First-principles data

NiIn₂O₄ (space group Imma) by LDA+U → largest single-site spin moment (m_max) 1.762 μB
NbSTe (space group Cm), at 6 GPa by rVV10 (remark: doubtful: the average over energy may be far from the value at the Fermi level itself, and can even change the other way) → DOS within ~0.4 eV of E_F 0.725 states/eV per atom
NbRu3O8 (space group C2/m) by BEEF-vdW → volume per atom 11 Å3/atom
bcc La by r2SCAN → volume per atom 38 Å3/atom [measured: La (Fm-3m): volume = 37.30 Å³/atom (diffraction)]
GaIn4AsBi4 (space group R3m) by PBEsol → volume per atom 35 Å3/atom
TaRuPt₄ (space group F4̄3m) by HSE06 → bulk modulus K 256 GPa
TiN (space group P6₃/mmc), at 1.5 GPa by PBEsol+DMFT → maximum long-time d-shell magnetic moment in the paramagnetic phase 0.098 μB, max. instantaneous d moment 1.401 μB, quasiparticle mass renormalisation 1.189
AgCu₂Sn₄ (space group C2/m) by PBEsol → volume per atom 21 Å3/atom
Sc2NiAl4Ge2 (space group I4/mmm) by PET-OMat-S (machine-learned potential) → bulk modulus K 91 GPa
V₅C₆ (space group Cmmm) by PBEsol → formation energy per atom 0.1 eV atom⁻¹
Sr₂UP₂O₁₀ (space group C2/m) by PBEsol → directional harmonic mean hole mass ⟨1/m_h*⟩⁻¹ 2.901 m0
B₆PBi₃Sb₂ (space group P3m1), +1.6% uniaxial strain along [1-100] by HSE06 → calculated direct gap E_g,dir 0.441 eV, E_strained − E_unstrained 2.808 meV atom⁻¹, uniaxial stress σ (positive in tension) 3.264 GPa